[r2SCAN] SrGeF6 (strontium hexafluorogermanate) (R-3) (remark: without LO-TO splitting): highest zone-center phonon = 631 cm-1
[r2SCAN] Ti7MoN8 (Fm-3m) (remark: has imaginary modes; without LO-TO splitting): highest zone-center phonon = 622 cm-1
[r²SCAN+U] SrNiRu2O8 (C2/m) (remark: has imaginary modes; without LO-TO splitting): highest zone-center phonon = 857 cm-1
[r²SCAN+U] CuMnO3F (Imma) (remark: has imaginary modes; without LO-TO splitting): highest zone-center phonon = 716 cm-1
[r²SCAN+U+rVV10] Cs2CuMnCl6 (P4/nmm) (remark: without LO-TO splitting): highest zone-center phonon = 305 cm-1
[r²SCAN+rVV10] Rb4OBr2 (I4/mmm) (remark: without LO-TO splitting): highest zone-center phonon = 251 cm-1
[r²SCAN+rVV10] MgMn2O8 (P-3m1) (remark: has imaginary modes; without LO-TO splitting): highest zone-center phonon = 1035 cm-1
[r²SCAN+U] brackebuschite (Pb2MnV2O8(OH)) (remark: has imaginary modes; without LO-TO splitting): highest zone-center phonon = 3083 cm-1
[r2SCAN] CaInGaO4 (Cmcm) (remark: without LO-TO splitting): highest zone-center phonon = 701 cm-1
[r2SCAN] CaZnP (C2/m) (remark: without LO-TO splitting): highest zone-center phonon = 288 cm-1
[r2SCAN] Sr8PtSi2O14 (C2) (remark: without LO-TO splitting): highest zone-center phonon = 951 cm-1
[r²SCAN+rVV10] C6H4Cl2CuN2S (P21/m) (remark: without LO-TO splitting): highest zone-center phonon = 3233 cm-1
[r²SCAN+U] NaV2O5 (Pmn21) (remark: has imaginary modes; without LO-TO splitting): highest zone-center phonon = 1009 cm-1 [measured: NaV2O5 (alpha' high-temperature orthorhombic, Pmmn): highest zone-centre phonon = 970 cm⁻¹ (single crystal, 300 K, polarized Raman scattering)]
[r2SCAN] K3Si(NO3)F6 (P63/mmc) (remark: without LO-TO splitting): highest zone-center phonon = 1390 cm-1
[r²SCAN+rVV10] K2AgAuTe2 (P-6m2) (remark: without LO-TO splitting): highest zone-center phonon = 151 cm-1
[r2SCAN] WMoO6 (R3m) (remark: has imaginary modes; without LO-TO splitting): highest zone-center phonon = 1060 cm-1